crystal  symmetry  functional  remark  calculated VBM–CBM gap [eV]  experimental value
Sr<sub>6</sub>YAl(BO<sub>3</sub>)<sub>6</sub>  R-3  HSE06  -  6.8  -
GeSi4C5  Imm2  DD-RSH-CAM with spin-orbit coupling  -  2.4  -
La<sub>2</sub>NiTe<sub>6</sub>  Amm2  r2SCAN  -  0.0  -
ThMgAsN  P4/nmm  HSE06  -  1.6  -
tin dioxide  C2/m  r2SCAN  -  1.9  SnO2 (P42/mnm): band gap = 3.5 eV (approximate)
magnesium cyanamide  R-3m  HSE06  -  5.2  -
Ba3Sc4O9  R-3  DD-RSH-CAM with spin-orbit coupling  -  6.2  -
SnGeTeSe  R3m  HSE06  -  0.6  -
PbBi<sub>2</sub>Te<sub>4</sub>  C2/c  HSE06  -  1.4  PbBi2Te4 (R-3m): band gap = 0.23 eV (an indirect gap, at 17 K, by angle-resolved photoemission, on a single crystal)
Mg<sub>3</sub>VS<sub>4</sub>  R-3m  HSE06  -  3.1  -
MgGaAlO4  P4122  HSE06  -  5.6  -
zinc-blende gallium phosphide  F-43m  r2SCANh  -  2.3  band gap = 2.2 eV (zincblende, 300 K)
Ga<sub>4</sub>Ge<sub>3</sub>SiO<sub>8</sub>N<sub>4</sub>  P2  HSE06  -  4.0  -
VP4  C2/c  HSE06  -  1.0  -
Al4O3(AsO4)2  R32  HSE06  -  4.5  -
Na<sub>2</sub>AgBi  Cmcm  r2SCAN+rVV10  -  0.7  -
CuTiNbO<sub>5</sub>  P2<sub>1</sub>  HSE06  -  2.5  -
ScAlTeO<sub>6</sub>  P312  r2SCAN  -  3.9  -
Ra2U2O7  Imma  r2SCAN+U  -  2.2  -
SrNdGaO4  Cmcm  r2SCAN  4f levels left out  3.8  -
WRe<sub>2</sub>B  Cmcm  r2SCAN  -  0.0  -
barium digermanate  Cmce  HSE06  -  4.0  -
BeGeN<sub>2</sub>  Pmc2<sub>1</sub>  HSEsol  -  5.0  band gap = 4.9 eV (powder, diffuse reflectance)
wurtzite beryllium oxide  -  HSE06  -  9.6  band gap = 10.6 eV (wurtzite)
Ag<sub>2</sub>Al<sub>2</sub>Se<sub>3</sub>S  C2  DD-r2SCANH with spin-orbit coupling  -  3.0  -
SmRhS<sub>3</sub>  Pnma  HSE06+D3  4f levels left out  1.3  -
Ca<sub>2</sub>OBr<sub>2</sub>  Pnma  G0W0 with spin-orbit coupling  -  6.2  -
MgAl<sub>2</sub>Se<sub>4</sub>  R-3m  HSE06+D3  -  2.3  -
Mg<sub>2</sub>PdCuSnSb  R3m  r2SCAN+rVV10  -  0.0  -
double perovskite LiSm<sub>2</sub>IrO<sub>6</sub>  -  r2SCAN  4f levels left out  0.3  -
zinc molybdate  C2/m  HSE06  -  4.5  ZnMoO4 (wolframite, P2/c): band gap = 3.22 eV
SrCuB3As  I4/mmm  HSE06  -  0.0  -